Calculated properties

Calculations on strontium monotelluride (SrTe) in P6<sub>3</sub>/mmc (+2.4% axial strain in the [11-20] direction) with HSE06 hybrid DFT yield a theoretical bandgap of 2.5 eV. In the lab, unstrained SrTe (Fm-3m) shows a smallest direct gap of 3.6 eV (optical spectroscopy).
Calculations on Sr<sub>2</sub>MnCdO<sub>2</sub>Se<sub>2</sub> in Cm with PET-OMat-S (machine-learned potential) yield a G<sub>VRH</sub> of 22.24 GPa, an E<sub>VRH</sub> of 58.31 GPa, a largest normal-mode wavenumber at the simulation cell's Brillouin-zone center of 546.3 cm^-1, a Poisson's ratio (Hill) of 0.311, a longitudinal wave speed c<sub>L</sub> in a polycrystal of 4.123 km s⁻¹ and a polycrystalline transverse sound velocity of 2.160 km s⁻¹.
Calculations on NaDyS<sub>2</sub> in R-3m (biaxially strained by +2% in the (11-20) plane, cell otherwise fixed) with MACE-MPA-0 (machine-learned potential) yield a lowest optical phonon frequency at Γ (imaginary shown as negative) of 102.2 cm^-1.
Calculations on Ga3AlP2Sb2 in P3m1 with DFT (PBEsol) (remark: without LO-TO splitting) yield a top zone-centre optical mode of 411 cm^-1.
With rVV10, we obtain for Hf3S4Te2 in C2/m (+2% biaxial strain in the (100) plane) a maximum first-shell bond length around hafnium of 2.892 Å and a strain perpendicular to the (100) plane of -1.859 %.
Calculations on ordered HgS<sub>0.25</sub>Se<sub>0.5</sub>Te<sub>0.25</sub> in I-42m with N12 yield a volume of 30 A^3/atom.
Calculations on ZrSi<sub>2</sub>C<sub>3</sub> in Imm2 (-1.5% axial strain in the [010] direction) with AM05 yield an E<sub>strained</sub> − E<sub>unstrained</sub> of 1.673 meV/atom and an applied uniaxial stress (σ > 0 for tension) of -2.866 GPa.
With r2SCAN meta-GGA, we obtain for cadmium monoxide (CdO) in R3m (-1% axial strain in the [0001] direction) a lowest optical phonon frequency at Γ (imaginary shown as negative) of 45.88 cm^-1.
Calculations on CaCu<sub>4</sub>Zn<sub>2</sub> in I4/mmm with MACE-MPA-0 (machine-learned potential) (remark: without LO-TO splitting) yield a top zone-centre optical mode of 234 cm^-1.
With DFT (PBEsol), we obtain for FeGa<sub>2</sub>Se<sub>4</sub> in I-4 a formation energy per atom of -0.4 eV per atom.
Calculations on ordered Na<sub>0.5</sub>Li<sub>0.5</sub>AuPbTe<sub>2</sub> in P2 (-3% axial strain in the [100] direction) with PET-OMat-S (machine-learned potential) yield an E<sub>strained</sub> − E<sub>unstrained</sub> of 2.168 meV/atom and an applied uniaxial stress (σ > 0 for tension) of -0.680 GPa.
With CAM-B3LYP+SOC, we obtain for Al4PAsSb2 in R3m (+2.4% shear strain between [1-100] and [11-20]) a theoretical bandgap of 3.6 eV.
Calculations on CaSnPbTe<sub>3</sub> in Imm2 with r2SCAN meta-GGA yield a formation energy per atom of -0.9 eV per atom.
With DFT (PBEsol), we obtain for wurtz-stannite MgCu<sub>2</sub>SiS<sub>4</sub> (biaxially strained by +1.5% in the (001) plane, cell otherwise fixed) (remark: without LO-TO splitting) a top zone-centre optical mode of 494 cm^-1.
Calculations on Sc<sub>4</sub>As<sub>3</sub>S in Cmmm with PET-MAD-S 1.6 (machine-learned potential) yield a bulk modulus K of 85 GPa.
With HSE06 hybrid DFT, we obtain for Ni8Al3B in P422 a theoretical bandgap of 0.0 eV.
With DFT (PBEsol), we obtain for Ti<sub>3</sub>Nb<sub>2</sub>Cu in P4/mmm a D<sub>calc</sub> of 6.850 g/cm3, a mean distance to the closest neighbouring atom of 2.729 Å, an a of 3.194 Å, a unit cell dimension c of 9.337 Å and a mean distance between the copper site and the 8 closest atoms of 2.701 Å.
Calculations on NiRhAl<sub>3</sub> in Cmcm with HSE06 hybrid DFT yield a volume of 13 A^3/atom.
With r2SCAN meta-GGA, we obtain for HfZrSn in I4mm (on the lattice of HfNbSn) a bulk resistivity at room temperature of 34 μΩ·cm.
With PET-OMAD-S (machine-learned potential), we obtain for MgZn<sub>2</sub>SeTe<sub>2</sub> in P3m1 a lowest optical phonon frequency at Γ (imaginary shown as negative) of 36.02 cm^-1, a mean phonon thermal conductivity κ<sub>ph</sub> at a temperature of 300 K of 6.217 W/mK, a basal-plane (⊥ c) lattice thermal conductivity at T = 300 K of 6.203 W/mK, a c-axis lattice thermal conductivity at 300 K of 6.245 W/mK and an average lattice thermal conductivity of the isotopically pure crystal at 300 K of 6.407 W/mK.
With HISS, we obtain for Ni<sub>3</sub>In in P6<sub>3</sub>/mmc (-2.4% axial strain in the [1-100] direction) (remark: doubtful: the cell isn't fully relaxed) a magnetic moment of 0.7 μB/atom.
With PET-OMAD-S (machine-learned potential), we obtain for PdMgSn in F-43m a longitudinal wave speed c<sub>L</sub> in a polycrystal of 4.081 km s⁻¹, a polycrystalline transverse sound velocity of 1.841 km s⁻¹ and a θ<sub>D</sub>^el of 225.5 K.
With HSE03, we obtain for La<sub>4</sub>Au<sub>2</sub>Zn<sub>5</sub>Ag in Fmm2 a volume of 24 A^3/atom.
Calculations on HfSnSe<sub>2</sub>Te<sub>2</sub> in P-3m1 (-1.2% axial strain in the [0001] direction) with HSE06+D3(BJ) yield a mean density of states in a window of roughly ±0.2 eV centred on E<sub>F</sub> of 0.123 states/eV per atom.
Calculations on A15 Nb<sub>3</sub>Rh with DFT (PBEsol) yield a bulk modulus K of 220 GPa.
With DFT (PBEsol), we obtain for Ca2IrH5 in I4mm a volume of 11 A^3/atom.
Calculations on Ni<sub>5</sub>Cd in P4/mmm with PET-OMat-S (machine-learned potential) yield a C44 of 96.01 GPa, a Poisson's ratio (Hill) of 0.393, a longitudinal wave speed c<sub>L</sub> in a polycrystal of 4.773 km s⁻¹, a polycrystalline transverse sound velocity of 2.005 km s⁻¹ and a θ<sub>D</sub>^el of 292.9 K.
Calculations on In3SiCN3 in Pm with DFT (PBEsol) yield a volume of 14 A^3/atom.
Calculations on Ba3Y4O9 in R-3 with PBE0-1/3 yield a theoretical bandgap of 6.5 eV. When Ba3Y4O9 (R3) is measured, the band gap is 5.59 eV (powder, diffuse reflectance).
With DFT (PBEsol), we obtain for TaSn in I4/mmm a mean density of states in a window of roughly ±0.4 eV centred on E<sub>F</sub> of 0.704 states/eV per atom and a largest normal-mode wavenumber at the simulation cell's Brillouin-zone center of 189.8 cm^-1.
With HSE06 hybrid DFT, we obtain for infinite-layer LaNiO<sub>2</sub> (biaxially strained by -3% in the (100) plane, cell otherwise fixed) (remark: doubtful; without LO-TO splitting) a top zone-centre optical mode of 652 cm^-1.
Calculations on CuSn<sub>2</sub> in Fm-3m with DFT (PBEsol) yield a volume of 22 A^3/atom.